Ag₂MoO₄ (silver molybdenum oxide) (Fd3̄m) by HSE06 => calculated band gap 3.60 eV [experiment: optical gap 3.38 eV (the highest of five samples, the lowest being 3.30 eV, at an unstated temperature, by diffuse reflectance, on a powder)]
rhombohedral LaAlO₃ (R3̄c), temperature: 300, grain: 20 by Boltzmann equation in r2SCAN => mean lattice thermal conductivity at 300 K by the Boltzmann equation in r2SCAN 10.20 W/(m K), lattice thermal conductivity in its worst direction at 300 K by the Boltzmann equation in r2SCAN 9.55 W/(m K), ratio of the best direction's lattice thermal conductivity to the worst's at 300 K by the Boltzmann equation in r2SCAN 1.20, mean width of the phonons, as a share of their frequency, at 300 K by the Boltzmann equation in r2SCAN 2.1 %, share of the lattice thermal conductivity that is tunnelling between modes at 300 K by the Boltzmann equation in r2SCAN 7 %, lattice thermal conductivity in r2SCAN at 300 K in grains of 20 nm 6.9 W/(m K) [experiment: thermal conductivity 11.5 W/(m K) (295 K, dc heated bar)]